Simulation summary

O3-sodium cobalt oxide, +3% [1-100] uniaxial strain | HSE06 | calculated direct band gap: 4.206 eV
zirconium(IV) silicate (#125) | HSE06@PBE | calculated direct band gap: 5.569 eV
zinc-blende gallium mononitride (#216) | GW (G0W0@PBE) | calculated direct band gap: 2.505 eV [observed: band gap 3.3 eV (zincblende, low temperature)]
fluorite zirconium(IV) oxide | PBEsol | calculated direct band gap: 3.752 eV [observed: ZrO2 (monoclinic, P21/c): smallest direct gap 5.3 eV (electron energy loss spectroscopy)]
Hf2SnGeO8 (Immm), -2.4% biaxial strain in the (001) plane | HSE06 | calculated direct band gap: 3.886 eV
strontium monosulfide (#225), same cell size and shape as SrSe | PBE0@PBE | calculated direct band gap: 4.685 eV [observed: unstrained SrS (NaCl structure, Fm-3m): smallest direct gap 4.83 eV (2 K, at X)]
cadmium orthosilicate (#122) | PBE | calculated direct band gap: 1.588 eV
Ba2AsTaO6 (Fm-3m) | WC | calculated direct band gap: 2.220 eV
W2Mo2S5Se3 (#8) | GW (G0W0@PBE) | calculated direct band gap: 1.663 eV
CdTeMoO6 (#113), +2% (001) biaxial strain | optB88-vdW | calculated direct band gap: 3.240 eV [observed: unstrained CdTeMoO6 (tetragonal, P-421m): band gap 3.59 eV]
Ga5AlP6 (#21), +1.2% (001) biaxial strain | PBEsol+D3(BJ) | calculated direct band gap: 1.351 eV
GeSi2 (#12), -1.5% [100] uniaxial strain | HSE06@PBE | calculated direct band gap: 0.897 eV